TaVO5 (Pmm2), substitutional nitrogen impurity at the oxygen site (site 3 of 6), N doping level: 10%; PBE0 (remark: doubtful: the step to a band edge, which was taken from another method's bands, may not hold here); computed gap between filled and empty levels: 0.000 eV
BiSbTe3 (R3m), neutral antimony on the bismuth site, 35-atom supercell, referenced to the pure elements; LDA (remark: doubtful: it includes the strain energy of another functional's geometry); defect formation energy: 0.2 eV
ordered Ge0.2Si0.8 (R-3m), substitutional boron impurity at the silicon site (site 3 of 4), 1 out of 32; MACE-MPA-0 (machine-learned potential); substitution energy: 0.9 eV
InAlO3 (R3m), (11-20) face, thickness t = 11.4 Å; GGA-PBEsol; ionization potential: 6.5 eV
GeBi2Te4, sheet, under +1% of biaxial strain in its plane; GGA-PBEsol (remark: doubtful); ionization potential: 5.3 eV
Cd2Zn3Se4Te (Imm2); GGA-PBE; elastic Debye temperature: 215.2 K
ordered Sn0.375Si0.125Ge0.5 (P-43m), substitutional gallium impurity at the silicon site, 1 out of 4; GGA-PBEsol (remark: doubtful); density of states within about 0.4 eV of the Fermi level: 0.123 states/eV per atom
Li2MgMn3O8 (R-3m), neutral lithium on the manganese site, 28 atoms per supercell; GGA-PBE; computed widest gap near the Fermi level: 0.266 eV; computed gap between filled and empty levels: 0.000 eV
PbSi5GeC5 (Cm); rSCAN (remark: doubtful: it includes the strain energy of another functional's geometry); energy of formation: 0.4 eV per atom
Ru2PtCoAl2 (P4mm), (110) surface, 8.2 Å film; GGA-PBE; mean distance to the nearest neighbour: 2.480 Å; distance between the film's outermost nuclei: 6.535 Å; shortest distance between two atoms: 2.405 Å
ZrSeTe (P3m1), sheet, 3 layers; LDA (VWN); density of states within about 0.2 eV of the Fermi level: 0.263 states/eV per atom
ordered Ge0.875Si0.125 (P3m1), neutral silicon on the germanium site (site 5 of 7), in the germanium-rich limit, using a cell of 32 atoms; PET-OMat-S (machine-learned potential); defect formation energy: 0.0 eV
ThCd3 (P63/mmc), (0001) face, thickness t = 9.8 Å; r²SCAN; surface energy: 1.0 J/m²
Zr2Fe (I4/mcm), (101) surface, 10.4 Å film; r²SCAN; mean distance to the nearest neighbour: 2.553 Å; distance between the film's outermost nuclei: 8.922 Å; shortest distance between two atoms: 2.488 Å
A15 W, (001) face, thickness t = 3.1 Å; PET-MAD-S 1.6 (machine-learned potential); surface energy: 3.6 J/m² [measured: W (Im-3m): mean surface energy = 2.8 J/m² (crystal-vapor)]
CoAgCu3 (Imm2); GGA-PBEsol; density of states within about 0.2 eV of the Fermi level: 0.858 states/eV per atom; spin polarisation near the Fermi level: -65.43 %; largest spin moment on one atom: 1.524 μB
VCoSi (F-43m), (110) face, thickness t = 11.5 Å; r²SCAN (remark: doubtful: the gap is so narrow that the bands may be crossed or inverted); computed smallest direct gap: 0.070 eV
Ge5Si9 (Cm), neutral silicon vacancy (site 5 of 9), 42 atoms per supercell; GGA-PBE; mean outward shift of the defect site's first shell of neighbours: -0.316 Å; largest shift of a host atom: 0.359 Å
Ba2FeNbO6 (P4/mmm), F substituting for O (next to 2 Fe), 8.33% F; GGA-PBEsol (remark: not the ground state); density of states within about 0.4 eV of the Fermi level: 0.254 states/eV per atom; spin polarisation near the Fermi level: -41.59 %; net spin moment of the cell: 7.874 μB; largest spin moment on one atom: 3.408 μB
ordered Ga1.5Al0.5NP (Cm), substitutional carbon impurity at the nitrogen site (next to 4 Ga), 1 out of 8; MACE-MPA-0 (machine-learned potential); substitution energy: 1.7 eV
MoSeTe (P-6m2), substitutional bismuth impurity at the selenium site, 1 out of 8; LDA (remark: doubtful: it includes the strain energy of another functional's geometry); substitution energy: 1.9 eV
ordered Co3NiSi1.5Ge0.5 (Pm); GGA-PBEsol; net moment: 0.2 μB per atom
zinc-blende InP (F-43m); GGA-PBEsol; bulk modulus: 66 GPa [measured: bulk modulus = 71 GPa (from measured elastic constants)]
Bh CoPt (P-6m2), (11-20) face, thickness t = 9.4 Å; GGA-PBEsol; mean distance to the nearest neighbour: 2.480 Å; distance between the film's outermost nuclei: 7.985 Å; shortest distance between two atoms: 2.364 Å